When CrWN2 (Cmcm, no. 63) is calculated with DFT (r2SCAN), the D_calc is 10.76 g/cc, the energy above the convex hull of competing phases is 48 meV per atom, the cohesive energy E_c is 5.88 eV/atom and the DOS at E_F is 0.10 per eV per atom.
We ran DFT (r2SCAN) on K4MnO4I (P3m1, no. 156) and found that its D_calc is 2.91 g/cc, its energy above the convex hull of competing phases is 68 meV per atom and its cohesive energy E_c is 3.72 eV/atom.
When FeB (Cmcm, no. 63) is calculated with DFT (LDA), the D_calc is 7.50 g/cc and the DOS at E_F is 0.96 per eV per atom. Experiment gives FeB (Pnma) a density of 6.75 g/cm³.
We ran DFT (r2SCAN) on CaCu5-type EuCu5 and found that its magnetization M is 1.21 μB/atom. In experiments on EuCu5 (P6/mmm), the saturation moment per atom is 1.167 μB (single crystal, 2 K, saturation magnetisation).
We ran PBEsol+DMFT at 600 K with a fixed double counting on YFe4As2 (Pnnm) (double counting: fixed, kelvin: 600) and found that its magnetic-ion share of the DMFT DOS at the gap edge where that share is smaller (0 if gapless or if a wide band sets the gap) is 0.0 % and its mean persistent Fe moment (DMFT) is 1.7 μB.
When BaNi2(PO4)2 (R-3, no. 148) (transition: Néel) is calculated with r2SCAN fit to orders, Monte Carlo, the Néel temperature from energy mapping is 15 K. When BaNi2(PO4)2 (R-3) is measured, the Néel temperature is 23.5 K (single crystal, elastic neutron scattering).
We ran r2SCAN+rVV10 on AgBr9 (C2, no. 5) and found that its cell volume per atom is 29.6 A^3/atom.
We ran r2SCANh on K2TiO3 (Cmc21, no. 36) and found that its enthalpy of formation is -2.64 eV/atom. When K2TiO3 (Cmcm) is measured, the formation enthalpy is -1610 kJ/mol.
We ran DFT (r2SCAN) on Lu2Co3Ir (P63/mmc, no. 194) and found that its magnetization M is 0.00 μB/atom.
We ran r2SCAN+rVV10 on K2LiLuF6 (Fm-3m, no. 225) and found that its D_calc is 4.43 g/cc, its energy above the convex hull of competing phases is 38 meV per atom and its cohesive energy E_c is 4.96 eV/atom.
We ran DFT-PBE on AgO (Pm-3m, no. 221) and found that its modulus of rigidity (G) is 36 GPa and its elastic modulus is 98 GPa.
When Ir2CoSi (Pnma) is calculated with DFT (r2SCAN), the D_calc is 14.95 g/cc, the energy above the convex hull of competing phases is 83 meV per atom, the cohesive energy E_c is 6.25 eV/atom and the DOS at E_F is 0.35 per eV per atom.
We ran DFT (r2SCAN) on RbU2O6 (P4/nmm, no. 129) (element: O) and found that its principal EFG component V_zz at O is 2.96 10²¹ V/m², its O quadrupolar asymmetry parameter η_Q is 0.00, its ¹⁷O quadrupolar coupling constant is 1.83 MHz and its highest ¹⁷O NQR frequency is 0.55 MHz.
We ran hybrid DFT (HSE06) on PtHf2O6 (P42/mnm, no. 136) and found that its calculated smallest direct gap is 3.26 eV.
We ran LDA against the same mixture on Ti2Ta3Si3 (P63/mcm) (compare: mixture) and found that its E(compound) − E(competing-phase mixture) in DFT-LDA is 33 meV per atom.
When NaH4BO4 (P2, no. 3) is calculated with r2SCAN+rVV10, the enthalpy of formation is -1.61 eV/atom. In experiments on NaH4BO4 (P-1), the formation enthalpy is -378 kcal/mol (298 K).
When CsKLaTaO5 (P4/nmm, no. 129) is calculated with DFT (r2SCAN), the magnetization M is 0.00 μB/atom.
When Li4CdN2 (Immm, no. 71) is calculated with hybrid DFT (HSE06), the calculated E_gap is 1.55 eV.
When MoSBr (F-43m, no. 216) is calculated with hybrid DFT (HSE06), the calculated smallest direct gap is 1.84 eV.
When MnZr2Cl6 (P3m1, no. 156) is calculated with r2SCAN+U, the D_calc is 3.63 g/cc and the energy above the convex hull of competing phases is 24 meV per atom.
We ran DFT (r2SCAN) on Mg2ScCr3S8 (R-3m) and found that its D_calc is 3.07 g/cc, its energy above the convex hull of competing phases is 21 meV per atom and its cohesive energy E_c is 4.40 eV/atom.
When HfWF3 (Pmmm, no. 47) is calculated with DFT (r2SCAN), the modulus of rigidity (G) is 35 GPa and the elastic modulus is 92 GPa.
When Ag3BaTa3O10 (Fmm2, no. 42) is calculated with DFT-PBE, the cell volume per atom is 14.4 A^3/atom.
We ran r2SCAN+rVV10 on SnAs2S (Pmn21) and found that its cell volume per atom is 24.0 A^3/atom.
When RhIr3Ge2Si2 (Pm, no. 6) is calculated with DFT (r2SCAN), the modulus of rigidity (G) is 71 GPa and the elastic modulus is 190 GPa.
When KNbF3 (Pm-3m, no. 221) is calculated with DFT (r2SCAN), the cell volume per atom is 16.6 A^3/atom.
We ran DFT (r2SCAN) on Sr2LaTa3O11 (Immm, no. 71) and found that its cell volume per atom is 14.3 A^3/atom. As measured, it has a volume of 13.71 Å³/atom (diffraction).
We ran DFT (r2SCAN) on Rb2KAu7 (P-3m1) and found that its magnetization M is 0.00 μB/atom.
When ilmenite-type ZnSiO3 (R-3, no. 148) is calculated with DFT (r2SCAN), the D_calc is 5.24 g/cc, the energy above the convex hull of competing phases is 115 meV per atom and the cohesive energy E_c is 5.31 eV/atom. Experimentally, it has a density of 5.253 g/cm³ (ilmenite, X-ray density, powder X-ray diffraction).
We ran DFT-PBE on KCuCoS3 (Cmcm, no. 63) and found that its cell volume per atom is 19.3 A^3/atom.
When Sc3BTe (Pm-3m, no. 221) is calculated with DFT-PBE, the magnetization M is 0.00 μB/atom.
When CsNO2 (Imm2, no. 44) is calculated with r2SCAN+rVV10, the enthalpy of formation is -1.01 eV/atom. Experimentally, CsNO2 (cubic, Pm-3m) has a formation enthalpy of -369.4 kJ/mol (298 K).